Calculated properties

Formula & Space group & System & Method & Result & measured \\
\hline
MgB$_{2}$H$_{8}$ & P4$_{2}$nm & - & PBE0 & calculated bandgap 7.44 eV & - \\
SiSSe & P3m1 & freestanding sheet, 3 ML & PET-MAD-S 1.6+D3(BJ) (machine-learned potential) & cleavage energy E$_{cl}$ 0.40 J/m² & - \\
PbMgSeTe & R3m & - & DFT (LDA) & conduction-band effective mass 0.22 mₑ & - \\
MoTaCN & P3m1 & (11$\bar{2}$0) slab, slab thickness = 8.8 Å & DFT (PBE) & specific surface energy 2.48 J/m² & - \\
tungsten sulfoselenide (WSeS) & C2/m & freestanding sheet, 3 ML & r2SCAN+D3(BJ) & cleavage energy E$_{cl}$ 0.47 J/m² & - \\
cinnabar-phase cadmium telluride & - & - & DFT (PBE) & a-axis length 4.614 Å; length of lattice vector c 10.51 Å & - \\
Hg$_{2}$CdS$_{3}$ & P3m1 & (11$\bar{2}$0) slab, slab thickness = 8.5 Å & DFT (LDA) & ionization potential (IP) 5.99 eV & - \\
BaSeS3 & P21/m & - & PET-OMat-S (machine-learned potential) & lowest Γ-point phonon frequency excluding acoustic modes (imaginary reported as negative) 16.01 cm⁻¹ & - \\
tantalum diselenide (TaSe$_{2}$) & P6$_{3}$/mmc & freestanding sheet, 3 ML & DFT (LDA) & WF 5.68 eV & TaSe2 (P63/mmc): work function = 5.5 eV (film, 4 layers, in-situ ultraviolet photoemission) \\
wurtzite magnesium selenide & P6$_{3}$mc & - & RPBE+D3 & calculated lowest direct bandgap 2.728 eV & MgSe (zinc blende, F-43m): band gap = 4.05 eV (300 K) \\
La4Pb3 & I-43d & - & DFT (PBEsol) & a-axis length 9.764 Å; theoretical density 8.401 g/cc; mean distance to the closest neighbouring atom 3.250 Å; average distance between Pb and its 8 nearest neighbours 3.383 Å & a = 9.819 Å (diffraction) \\
Zr$_{4}$HfCN$_{4}$ & C2/m & neutral Zr vacancy (next to 6 N), supercell size: 30 atoms & DFT (PBE) & electronic density of states near the Fermi level (within about 0.4 eV) 0.241 states/eV per atom & - \\
GeC$_{5}$Si$_{2}$ & Cm & (010) slab, slab thickness = 6.0 Å & DFT (r2SCAN) & mean distance to the closest neighbouring atom 1.628 Å; slab thickness d between the centres of the outermost atoms 5.189 Å; minimum interatomic distance 1.378 Å & - \\
BiSb$_{3}$Te$_{6}$ & - & I-on-Te substitution (site 3 of 6) in a sheet, 1 in every 18 substituted & DFT (PBEsol) & a-axis length 4.240 Å; cell parameter along the b axis 23.73 Å; vertical height h between the lowest and highest atoms 3.907 Å; mean dopant–nearest-neighbour distance 3.269 Å; per-atom area change ΔA/A$_{0}$ -0.662 % & - \\
BiMgK & P4/nmm & - & DFT (r2SCAN) & calculated maximum bandgap in the neighbourhood of the Fermi energy 0.973 eV; calculated HOMO-LUMO energy gap ΔE$_{HL}$ 0.973 eV & band gap = 0.02 eV (single crystal, 5.2 K, scanning tunnelling spectroscopy) \\
magnesium oxide (MgO) & Fm$\bar{3}$m & - & DFT (PBEsol) & bulk modulus 151 GPa & bulk modulus = 160 GPa (periclase, isothermal) \\
PbSnPt$_{2}$Ti$_{2}$ & P$\bar{4}$m2 & - & MACE-MPA-0 (machine-learned potential) & cell volume per atom 20.7 Å^3/atom & - \\
WP2 & Cmc21 & neutral P vacancy (4-fold site), 36-atom cell, P-rich & PET-OMat-S (machine-learned potential) & E$_{form}$ 2.45 eV & - \\
AgCa$_{2}$Si & Amm2 & (010) slab, slab thickness = 7.8 Å & DFT (PBE) & calculated bandgap 0.00 eV & - \\
PtTe & R$\bar{3}$m & freestanding sheet, 1-layer & DFT (LDA) & electronic density of states near the Fermi level (within about 0.2 eV) 0.600 states/eV per atom & - \\
CsSbO$_{2}$ & C2/c & (001) slab, slab thickness = 4.7 Å & BLYP+D3 & ionization potential (IP) 3.74 eV & - \\
AlScN$_{2}$ & P4/mmm & (110) slab, slab thickness = 6.4 Å & HSEsol & calculated bandgap 2.35 eV & - \\
CuPt-ordered AlGaAs$_{2}$ & - & (11$\bar{2}$0) slab, slab thickness = 6.0 Å & DFT (r2SCAN) & conduction band minimum below the vacuum level 4.94 eV & - \\
Al$_{2}$B$_{2}$N$_{3}$P & Cm & (010) slab, slab thickness = 5.4 Å & DFT (PBE) & calculated bandgap 1.86 eV & - \\